compound; symmetry; system; method; remark; result; experimental value
3R-MoSe2; -; (0001) plane strained biaxially by +1%; GFN1-xTB (tight binding); doubtful: it relaxed to a cell whose proportions differ from the given one's by over 8%; "strain energy 1.955 meV atom⁻¹; average in-plane stress (tensile positive) 1.517 GPa"; -
wurtzite HgTe; -; -; SevenNet-l3i5 (machine-learned potential); without LO-TO splitting; highest phonon wavenumber at q = 0 (without LO–TO splitting) 126 cm⁻¹; HgTe (zinc blende, F-43m): highest zone-centre phonon = 116 cm⁻¹ (film, 1.5 K, resonant Raman scattering)
NbP; P-6m2; biaxially strained by -2.25% in the (10-10) plane, cell otherwise fixed; optB88-vdW; -; lowest optical-branch frequency at the BZ center (negative for an imaginary mode) 359.8 cm⁻¹; -
Zr4WC5; R-3m; +1.5% uniaxial deformation along [0001]; PBEsol; -; "cell parameter a 3.238 angstrom; unit-cell edge length c 40.44 angstrom; ρ 8.262 g cm⁻³; average nearest-neighbour interatomic distance 2.287 angstrom; shortest bond length from W to its first coordination sphere 2.217 angstrom; longest W–neighbour distance in the first coordination sphere 2.217 angstrom"; -
In2AlAs2Sb; P3m1; P = 2 GPa; r2SCAN; -; lowest optical-branch frequency at the BZ center (negative for an imaginary mode) 34.51 cm⁻¹; -
Ga2NP; P3m1; (0001) plane strained biaxially by +2%; PET-OMAD-S (machine-learned potential); -; "strain energy 8.057 meV atom⁻¹; average in-plane stress (tensile positive) 4.119 GPa"; -
ordered InP0.5Sb0.5; P-4m2; -; HSE03+SOC; doubtful: the k-points may have missed a band edge, or a crossing of bands; calculated smallest direct gap 0.157 eV; -
SnF2; Fm-3m; on the lattice of PbF2; LDA; without LO-TO splitting; highest phonon wavenumber at q = 0 (without LO–TO splitting) 216 cm⁻¹; -
YSc2Al3N6; Cm; -; r2SCAN; -; directionally averaged hole effective mass (harmonic mean) 0.488 m_e; -
TiNb3Al2C2; P-3m1; -1% biaxial strain in the (0001) plane; PBE; -; "near-Fermi-level density of states (DOS, window half-width ≈ 0.4 eV) 0.362 states/eV per atom; strain energy 3.325 meV atom⁻¹; average in-plane stress (tensile positive) -3.530 GPa"; -
SnSe; -; sheet, +1.5% biaxial strain in its plane; HSE06@PBE; -; calculated smallest direct gap 1.288 eV; -
ordered InAs0.75P0.25; P-43m; -; PBEsol; "doubtful; without LO-TO splitting"; highest phonon wavenumber at q = 0 (without LO–TO splitting) 294 cm⁻¹; -